C4H6N4O3S2 (P-1): calculated and measured properties

Volume: experiment: 10.81 Å³/atom (100 K, diffraction) | calculated: PET-MAD-S 1.6+D3(BJ) (machine-learned potential) 10.55 Å³/atom; r²SCAN+D3(BJ)-ATM 10.58 Å³/atom; r²SCAN+D4 10.53 Å³/atom; rVV10 10.58 Å³/atom; r²SCAN+rVV10 10.33 Å³/atom; HSE06+D3(BJ) 10.74 Å³/atom; HSE06+D3 10.75 Å³/atom; r²SCAN+D3(BJ) 10.46 Å³/atom; SevenNet-l3i5+D3(BJ) (machine-learned potential) 10.68 Å³/atom